Computed values

DFT-PBEsol gives zinc blende tungsten mononitride a crystallographic density D<sub>x</sub> of 13.26 g/cc, an average nearest-neighbor distance of 2.004 angstrom, a lattice constant a of 4.628 angstrom and a minimum W–neighbor distance d<sub>min</sub> of 2.004 angstrom. In experiments on WN (hexagonal, P-6m2), the density is 15940 kg/m³.

DFT-PBE gives tetragonal Ga<sub>2</sub>AlPAs<sub>2</sub> in I-4m2, No. 119 (+3% biaxial strain in the (001) plane) an atomic volume of 23 Å^3/atom.

DFT (LDA) gives tetragonal CoNi<sub>3</sub>Si<sub>8</sub> in I4/mmm, No. 139 a crystallographic density D<sub>x</sub> of 5.082 g/cc, an average nearest-neighbor distance of 2.291 angstrom, a lattice constant a of 5.308 angstrom and a length of lattice vector c of 21.33 angstrom.

DFT (LDA) gives monoclinic PbCd<sub>3</sub>Se<sub>4</sub> in Cm, No. 8 (-1.2% biaxial strain in the (100) plane) a lattice constant a of 15.17 angstrom, a b-axis length of 4.285 angstrom, a length of lattice vector c of 6.894 angstrom, a crystallographic density D<sub>x</sub> of 6.614 g/cc, an average nearest-neighbor distance of 2.624 angstrom and a shortest Cd–neighbor distance in the first coordination shell of 2.554 angstrom.

DFT-HSE06 gives orthorhombic ZnSiO<sub>3</sub> (zinc metasilicate) in Ibam, No. 72 a calculated band gap of 5.4 eV.

DFT-HSE06 predicts that monoclinic CrPtS<sub>4</sub> in P2/m, No. 10 (+1% biaxial strain in the (100) plane) has a magnetic moment per atom of 0.5 Bohr magnetons per atom.

DFT-PBE gives cubic CoTi in Pm-3m, No. 221 (remark: doubtful) a magnetic moment per atom of 0.4 Bohr magnetons per atom.

DFT-PBEsol gives monoclinic Al2GaInO6 in No. 8 (biaxial ε∥ = +4.5%, (100) plane) an atomic volume of 11 Å^3/atom.

DFT-PBEsol gives Ca3P2 in P-3m1 (-2% uniaxial strain along [11-20]) (remark: without LO-TO splitting) an ω<sub>max</sub>(Γ) of 280 cm-1.

PET-OMat-S (machine-learned potential) gives RuCuAl in F-43m (remark: without LO-TO splitting) an ω<sub>max</sub>(Γ) of 280 cm-1.

DFT-PBE gives Ru in Im-3m an atomic volume of 14 Å^3/atom. When Ru (P63/mmc) is measured, the volume is 13.57 Å³/atom (diffraction).

DFT-r2SCAN gives hexagonal Ta<sub>2</sub>Al<sub>3</sub>C<sub>4</sub> in P6<sub>3</sub>/mmc, No. 194 a N(E) within ~0.4 eV of E<sub>F</sub> of 0.126 states/eV per atom.

PBE+D3(BJ) gives tetragonal GePbCSn in P-4m2, No. 115 (-2.4% biaxial strain in the (001) plane, other dimensions held) a half-trace of the in-plane stress tensor (compression negative) of -3.778 GPa.

GFN1-xTB (tight binding) predicts that hexagonal AlB<sub>5</sub>N<sub>6</sub> in P-62m, No. 189 has an atomic volume of 10 Å^3/atom.

DFT-PBE gives TaNbV2O10 in Amm2 (+2% biaxial strain in the (001) plane) (remark: doubtful) a m<sub>h</sub>* (harmonic average over directions) of 2.203 m0.

PET-OMAD-S (machine-learned potential) gives orthorhombic Zn<sub>2</sub>Pd<sub>3</sub> in Fmmm, No. 69 a Debye temperature Θ<sub>D</sub> from the average sound velocity of 304.1 K.

DFT-PBE predicts that orthorhombic V<sub>2</sub>O<sub>5</sub> (vanadium pentoxide) in Pmma, No. 51 (on the lattice of Ta2O5) has a N(E) within ~0.4 eV of E<sub>F</sub> of 0.242 states/eV per atom.

DFT-PBEsol predicts that hexagonal Rh<sub>2</sub>Al<sub>5</sub> in P6<sub>3</sub>/mmc, No. 194 (+1.5% biaxial strain in the (10-10) plane) has an atomic volume of 15 Å^3/atom.

DFT-PBEsol gives tetragonal BaSc<sub>2</sub>HfO<sub>6</sub> in I-42m, No. 121 a m<sub>h</sub>* (harmonic average over directions) of 1.098 m0.

PET-OMAD-S (machine-learned potential) gives tetragonal ordered In<sub>0.5</sub>Ga<sub>0.5</sub>N in P-4m2, No. 115 an atomic volume of 13 Å^3/atom.

GW (G0W0 from PBE) gives cubic calcium titanate a calculated band gap of 3.3 eV. Experiment gives CaTiO3 (perovskite) a band gap of 3.5 eV (approximate value).

DFT-PBE predicts that tetragonal MgMnTe<sub>2</sub> in P-4m2, No. 115 has a G<sub>Hill</sub> of 11.75 GPa, a Young's modulus (Voigt–Reuss–Hill average) of 31.78 GPa, a maximum site-projected spin moment of 4.167 Bohr magnetons, a polycrystalline Poisson's ratio ν (Hill average) of 0.352, a longitudinal sound speed in the polycrystalline material of 3.478 km s⁻¹ and a S-wave velocity of the polycrystalline material of 1.663 km s⁻¹.

DFT-r2SCAN gives antifluorite lithium telluride a calculated lowest direct bandgap of 3.784 eV.

PBEsol+SOC gives L12 YIn<sub>3</sub> a N(E) within ~0.2 eV of E<sub>F</sub> of 0.455 states/eV per atom.